crystal, symmetry, system, theory, remark, result, experiment
4H-carborundum, -, -, EDIP (force field), -, volume per atom 10.4 Å³/atom, "SiC (24-layer polytype, R3m): volume = 10.37 Å³/atom (diffraction)"
Ga2NbNi9, #123, "(001) biaxial strain, ε_∥ = +2%, ε_⊥ = 0", WC, "doubtful: the average over energy may be far from the value at the Fermi level itself, and can even change the other way", N(E) within ~0.4 eV of E_F 0.570 states/eV per atom, -
sodium azide (NaN3), #12, at p = 6 GPa, GW (G₀W₀@PBE), -, calculated smallest direct gap 8.086 eV, -
α-moly disilicide, #139, -, PET-MAD-S 1.6 (machine-learned potential), -, volume per atom 13.3 Å³/atom, volume = 13.42 Å³/atom (diffraction)
Ru2CoPd, P4/mmm, -, PET-OMat-S (machine-learned potential), -, "C44 151.3 GPa; isotropic Poisson ratio (VRH) 0.292; speed of sound (longitudinal, polycrystalline) 5.723 km s⁻¹; speed of sound (shear waves, polycrystal) 3.104 km s⁻¹; θ_D from the mean sound velocity 434.6 K", -
fcc cobalt metal, -, -, AM05, -, magnetic moment 1.64 μ_B/atom, saturation moment per atom = 1.751 μB (β)
CdKN2Y, #115, -, DFT-PBEsol, -, mass density 4.085 g/cm^3; mean distance to the closest neighbouring atom 2.443 Å; a 4.148 Å; c lattice constant 6.342 Å; average K-site bond length (6 nearest neighbors) 3.058 Å, -
HfSiO4, Cmmm, -, DFT-PBE, -, volume per atom 10.4 Å³/atom, HfSiO4 (I41/amd): volume = 10.73 Å³/atom (diffraction)
Mg3O8Zn5, #8, under uniaxial strain of -1% in the [100] direction, DFT-PBEsol, -, volume per atom 11.8 Å³/atom, -
AgCoNi, #156, under uniaxial strain of -2.25% in the [0001] direction, rev-vdW-DF2, doubtful, magnetic moment 0.00 μ_B/atom, -
2H-copper(I) gallium oxide, -, -, DFT (LDA), -, volume per atom 10.7 Å³/atom, CuGaO2 (R-3m): volume = 11.32 Å³/atom (diffraction)
K4AlTaCl12, R-3m, +0.8% biaxial strain in the (10-10) plane, AM05, doubtful, electron band mass 1.66 m_0, -
WMoN2, P-6m2, +1.8% shear strain between [11-20] and [0001], DFT-PBE, -, mean distance to the closest neighbouring atom 2.162 Å; minimum first-shell coordination distance d_min of W 2.159 Å; longest W–X distance (X = first-shell neighbor) 2.217 Å, -
AuLiTe4, #13, lattice fixed to that of AuAgTe4, DFT-PBEsol, -, calculated band gap 0.00 eV, -
Al2As5B2In4Sb3, #38, -, DFT-HSE06, -, calculated smallest direct gap 0.477 eV, -
Al8As7Sb, #6, under uniaxial strain of -1.2% in the [010] direction, TPSS, doubtful, electron band mass 0.31 m_0, -
HfO6Zr2, #164, -, WC, doubtful: it includes the strain energy of another functional's geometry, formation energy from the elements -3.61 eV atom⁻¹, -
HgZnSSe, R3m, -1% biaxial strain in the (0001) plane, DFT-PBEsol, -, (0001) out-of-plane strain 0.786 %, -
CdHgSTe, #160, -, Stillinger-Weber (force field), -, polycrystalline shear modulus in the Voigt-Reuss-Hill approximation 20.70 GPa; VRH Young's modulus 54.71 GPa; C11 79.92 GPa; C12 38.37 GPa; C13 34.37 GPa; C33 85.64 GPa, -
Ce3O8Zr, #12, (100) in-plane biaxial strain of -0.75%, PET-OMat-S (machine-learned potential), -, volume per atom 12.9 Å³/atom, -
HfNi6Zr, #187, -, PET-OMat-S (machine-learned potential), -, formation energy from the elements -0.50 eV atom⁻¹, -
CdSeSnTe, #129, -, DFT (LDA), -, lowest zone-center optical phonon frequency (negative if imaginary) 31.26 cm^-1, -
Ga2In2SeTe3, #42, (001) in-plane biaxial strain of -1.5%, PET-OMAD-S+D3(BJ) (machine-learned potential), -, volume per atom 25.1 Å³/atom, -
ilmenite-type LiNbO3, R-3, -, DFT-PBEsol, -, mass density 4.447 g/cm^3; mean distance to the closest neighbouring atom 1.937 Å; a 5.195 Å; c lattice constant 14.17 Å; closest interatomic contact involving niobium 1.887 Å, "a = 5.212, c = 14.356 Å (powder, Powder X-ray Rietveld refinement); LiNbO3 (R3c): density = 4.64 g/cm³ (298 K)"
K4ZnP2, R-3m, "+1% biaxial strain in the (0001) plane, other dimensions held", HSE06@PBE, -, calculated band gap 1.63 eV, -
Au4KLaO8, #82, -, DFT-PBEsol, doubtful, electron band mass 1.34 m_0, -
Ga4P2SbAs, Cm, -2.4% biaxial strain in the (001) plane, DFT-PBEsol, -, energy difference ΔE with respect to the unstrained lattice 11.74 meV atom⁻¹; mean in-plane stress (negative in compression) -3.446 GPa, -
InScSe2Te, -, 2D sheet, DFT-PBE, -, mean distance to the closest neighbouring atom 2.773 Å; thickness d from the bottommost to the topmost atom 6.475 Å; a 4.049 Å; average In-site bond length (6 nearest neighbors) 2.918 Å, -
CdHgS2, P3m1, -, optB88-vdW, -, formation energy from the elements -0.58 eV atom⁻¹, -
AsMg3P, #25, (001) in-plane biaxial strain of +2%, DFT-PBEsol, -, volume per atom 23.4 Å³/atom, -
CoNiRu2Si4, #6, -, MACE-MPA-0 (machine-learned potential), -, volume per atom 12.9 Å³/atom, -
L12 MnPt3, #221, -, DFT-PBEsol, -, lowest zone-center optical phonon frequency (negative if imaginary) 124.8 cm^-1, -